{"compound": "Te2TlY", "space_group": "R-3m", "method": "PET-OMAD-S (machine-learned potential)", "volume [Å³/atom]": 33}
{"compound": "Nb3Pd", "space_group": "Pm-3n", "method": "HSE06", "density of states within about 0.2 eV of the Fermi level [states/eV per atom]": 0.882, "shear modulus (Hill average) [GPa]": 84.87, "Young's modulus (Hill average) [GPa]": 223.5, "elastic constant C11 [GPa]": 386.1, "elastic constant C12 [GPa]": 111.5, "elastic constant C44 [GPa]": 60.86}
{"compound": "C", "space_group": "Fd-3m", "system": "-1.2% uniaxial strain along [111]", "method": "MS0", "energy relative to the unstrained cell [meV/atom]": 3.455, "uniaxial stress, positive in tension [GPa]": -15.83}
{"compound": "HfMo2Si6", "space_group": "C222", "method": "MS1", "remark": "doubtful: the average over energy may be far from the value at the Fermi level itself, and can even change the other way", "density of states within about 0.2 eV of the Fermi level [states/eV per atom]": 0.246}
{"compound": "Pt5Al", "space_group": "P4/mmm", "method": "EAM (force field)", "shear modulus (Hill average) [GPa]": 57.64, "Young's modulus (Hill average) [GPa]": 159.6, "elastic constant C11 [GPa]": 332.7, "elastic constant C12 [GPa]": 183.8, "elastic constant C13 [GPa]": 197.8, "elastic constant C33 [GPa]": 260.2}
{"compound": "As2NbNiSr", "space_group": "I-4m2", "method": "r2SCAN", "volume [Å³/atom]": 21}
{"compound": "HfS2Se2Ti", "space_group": "P3m1", "method": "r2SCAN+rVV10", "calculated band gap [eV]": 0.3}
{"compound": "AlCuMg2Te4", "space_group": "I-42m", "method": "PBEsol+U", "volume [Å³/atom]": 30}
{"compound": "Ba3Hf2S2Se6Sr", "space_group": "C2", "method": "MACE-MPA-0 (machine-learned potential)", "volume [Å³/atom]": 33}
{"compound": "Cd2GaLiS4", "space_group": "I-42m", "system": "(001) in-plane biaxial strain of -1.5%", "method": "LDA", "volume [Å³/atom]": 21}
{"compound": "BaCu2Se2", "space_group": "P-3m1", "system": "on the lattice of SrCu2Se2", "method": "HSE06", "remark": "without LO-TO splitting", "highest zone-center phonon frequency [cm-1]": 204}
{"compound": "Ga2Se4Zn", "space_group": "P-42m", "method": "SCAN+rVV10", "calculated smallest direct gap [eV]": 1.608, "experimental value": "Ga2Se4Zn (defective stannite, I-42m): band gap = 2.44 eV (single crystal, 0 K, temperature-dependent optical absorption)"}
{"compound": "AgPbRhS4", "space_group": "Imma", "method": "r2SCAN", "formation energy [eV/atom]": -0.4}
{"compound": "B5N3PAs", "space_group": "Imm2", "system": "+1.5% shear strain between [001] and [100]", "method": "HSE06", "lowest optical phonon at the zone centre (negative if imaginary) [cm⁻¹]": 184.3}
{"compound": "MgAuZn2", "space_group": "I-4m2", "method": "r2SCAN", "density of states within about 0.2 eV of the Fermi level [states/eV per atom]": 0.230, "mean Fermi velocity [10⁵ m/s]": 11.38, "shear modulus (Hill average) [GPa]": 26.45, "Young's modulus (Hill average) [GPa]": 72.44, "elastic constant C11 [GPa]": 119.8, "elastic constant C12 [GPa]": 70.94}
{"compound": "AlCa3Li2", "space_group": "P4/mmm", "method": "r2SCAN", "density [g/cm³]": 1.511, "mean distance to the nearest neighbour [Å]": 3.341, "lattice constant a [Å]": 3.826, "lattice constant c [Å]": 12.09, "mean distance from the Li site to its 14 nearest neighbours [Å]": 3.644}
{"compound": "HfO6Sr2Zr", "space_group": "I4/m", "method": "LDA", "remark": "doubtful: it includes the strain energy of another functional's geometry", "formation energy [eV/atom]": -3.8}
{"compound": "CdMgTe2", "space_group": "P-4m2", "system": "(001) in-plane biaxial strain of -1.5%", "method": "r2SCAN+D3(BJ)", "energy relative to the unstrained cell [meV/atom]": 1.991, "mean in-plane stress, positive in tension [GPa]": -0.609}
{"compound": "Li2TlAsO4", "space_group": "I-42m", "method": "HSE06", "calculated smallest direct gap [eV]": 4.089}
{"compound": "CuRh2RuZr8", "space_group": "I4/mmm", "method": "SOGGA11", "density of states within about 0.4 eV of the Fermi level [states/eV per atom]": 0.823}
{"compound": "PdTe5", "space_group": "P2/m", "method": "r2SCAN", "shortest distance from Te to its first shell of neighbours [Å]": 2.712, "longest distance from Te to its first shell of neighbours [Å]": 3.510}
{"compound": "AuS2Sc", "space_group": "P3m1", "method": "HSE06", "calculated smallest direct gap [eV]": 2.301, "energy relative to the R-3m structure [meV/atom]": 164.6}
{"compound": "Ba2PbF6", "space_group": "Immm", "system": "+1.6% biaxial strain in the (010) plane, other dimensions held", "method": "PBEsol", "energy relative to the unstrained cell [meV/atom]": 4.256, "mean in-plane stress, positive in tension [GPa]": 2.223}
{"compound": "AsRhTi", "space_group": "P-62m", "method": "HSE06", "calculated band gap [eV]": 0.0}